{"compound": "B1 scandium monoselenide", "system": "(001) in-plane biaxial strain of -2%", "experiment": "unstrained ScSe (Fm-3m): volume = 20.09 Å³/atom (diffraction)", "method": "MS1", "volume [Å³/atom]": 19.8}
{"compound": "Cd4Zn3S5Te2", "space_group": "R3m, no. 160", "method": "PBEsol", "volume [Å³/atom]": 24.6}